Calculated properties

According to r2SCAN+rVV10, Ca<sub>4</sub>LiB<sub>3</sub>N<sub>6</sub> in Im-3m, cubic has a net magnetization of 0.00 Bohr magnetons per atom. At the r2SCAN+rVV10 level, K2SbI6 in P21/c shows a cell volume per atom of 40.7 Å3/atom. At the PBE level, WNiTe in P2<sub>1</sub>/m, monoclinic shows a net magnetization of 0.00 Bohr magnetons per atom. At the r2SCAN+rVV10 level, Na6PdI8 in I4/mmm (no spin) shows a cell volume per atom of 33.3 Å3/atom. According to r²SCAN, SnAgSc in Pnma, orthorhombic has a bulk modulus B<sub>0</sub> of 84 GPa. According to PBE, VIr2 in Immm has a cell volume per atom of 14.1 Å3/atom. According to r²SCAN, ZrHf<sub>2</sub>O<sub>6</sub> in P4<sub>2</sub>/nmc, tetragonal has a r2SCAN electronic dielectric constant of 4.85. According to r2SCAN+U, NiFe2F6 in C2/m has a max. atomic moment of 3.46 Bohr magnetons, a net magnetization of 0.67 T and an energy of the lowest non-ferromagnetic order relative to the ferromagnetic state of -23 meV per magnetic atom. At the r2SCAN+U level, BaMnO2 in P21/c shows a max. atomic moment of 3.87 Bohr magnetons, a net magnetization of 0.00 T and an energy of the lowest non-ferromagnetic order relative to the ferromagnetic state of -144 meV per magnetic atom. According to r²SCAN, CuBa<sub>4</sub>O<sub>5</sub> in Cmcm, orthorhombic has a formation enthalpy of -2.40 eV atom⁻¹. According to PBE linear response, Monte Carlo, C14 Be<sub>2</sub>Fe in P6<sub>3</sub>/mmc, hexagonal (transition: Curie) has a Curie temperature from linear response of 928 K. In experiments on Be2Fe (P63/mmc), the Curie temperature is 520 °C, or 793 K (hexagonal MgZn2 type). At the r²SCAN level, LaSbO4 in P2/c shows a net magnetization of 0.00 Bohr magnetons per atom. At the r²SCAN level, scheelite-type HfSiO<sub>4</sub> in I4<sub>1</sub>/a, tetragonal shows a net magnetization of 0.00 Bohr magnetons per atom. At the r2SCAN+D4 level, Ti<sub>2</sub>Se in R3m, rhombohedral shows a formation enthalpy of -0.77 eV atom⁻¹. According to r2SCAN+U, CrFe<sub>4</sub>Ba<sub>3</sub>O<sub>12</sub> in C2, monoclinic has a formation enthalpy of -2.25 eV atom⁻¹. At the r²SCAN level, CaEu2WO6 in C2/m shows a calculated E<sub>g</sub>^dir of 0.05 eV. At the r²SCAN level, Ni<sub>2</sub>CeB<sub>2</sub>C in I4/mmm, tetragonal shows a bulk modulus B<sub>0</sub> of 180 GPa. At the r²SCAN level, perovskite CuKF<sub>3</sub> in I4/mcm, tetragonal shows a cell volume per atom of 13.3 Å3/atom. In the lab, it shows a volume of 13.49 Å³/atom (diffraction). According to PBE, Hf3Fe4Si4 in Immm has a formation enthalpy of -0.67 eV atom⁻¹. According to r²SCAN, B<sub>2</sub>C<sub>2</sub>N in R-3m, rhombohedral has a bulk modulus B<sub>0</sub> of 355 GPa. At the PBE level, Bi<sub>4</sub>Pd<sub>3</sub>Th<sub>3</sub> in I-43d, cubic shows a cell volume per atom of 25.9 Å3/atom. According to r2SCAN+U, NaNi2O4 in P21/m has a calculated density of 4.43 g cm⁻³ and an energy above the convex hull of competing phases of -2 meV/atom. According to PBE, LiGeTaO<sub>5</sub> in C2/c, monoclinic has a net magnetization of 0.00 Bohr magnetons per atom. At the r2SCAN+U+rVV10 fit to orders, mean field level, brownmillerite-type FeMnCa<sub>2</sub>O<sub>5</sub> shows a mean-field Néel temperature T_N from energy mapping of 605 K. At the PBE level, ReMoNaO<sub>6</sub> in P4/nmm, tetragonal shows a calculated density of 5.90 g cm⁻³, an energy above the convex hull of competing phases of 33 meV/atom, a cohesion energy of 5.63 eV atom⁻¹ and a DOS at the Fermi level of 0.25 per eV per atom. According to r²SCAN, In<sub>2</sub>Fe<sub>3</sub>Ag<sub>5</sub>S<sub>10</sub> in Pm, monoclinic has a net magnetization of 0.00 Bohr magnetons per atom. At the HSE06 level, ThBiY<sub>3</sub>Se<sub>5</sub> in Cmmm, orthorhombic shows a calculated E<sub>g</sub>^dir of 0.27 eV. According to HSE06, HfLi<sub>2</sub>O<sub>3</sub> in C2/c, monoclinic has a calculated E<sub>g</sub>^dir of 6.13 eV, a calculated density of 6.65 g cm⁻³ and an energy above the convex hull of competing phases of 5 meV/atom. Experiment gives HfLi2O3 (Cc) a density of 6.54 g/cm³ (directly measured, not X-ray density). At the r2SCAN+rVV10 level, Pt<sub>3</sub>CoSe<sub>8</sub> in P-3m1, trigonal shows a formation enthalpy of -0.42 eV atom⁻¹. According to r²SCAN, Sr3YV2O8 in P4mm (remark: the magnetic order is undecided) has a max. atomic moment of 1.16 Bohr magnetons, a net magnetization of 0.01 T, an absolute DOS spin polarization at E<sub>F</sub> of 14 % and an energy of the lowest non-ferromagnetic order relative to the ferromagnetic state of -1 meV per magnetic atom. At the r2SCAN+rVV10 level, ReAu<sub>2</sub>Br<sub>6</sub> in I4/m, tetragonal shows a calculated density of 6.48 g cm⁻³, an energy above the convex hull of competing phases of 116 meV/atom and a cohesion energy of 2.88 eV atom⁻¹. At the r2SCAN+U+rVV10 level, Sc2TeCl4 in C2/c (no spin) shows a calculated energy band gap of 1.58 eV.